Computed values

## NiFe₇ (#12), +2% biaxial strain in the (001) plane
LDA results
mean atomic volume: 10.7 Å³/atom

## Ru (elemental ruthenium) (#229)
PET-OMat-S (machine-learned potential) results
mean atomic volume: 14.3 Å³/atom
expt.: Ru (P63/mmc): volume 13.57 Å³/atom (diffraction)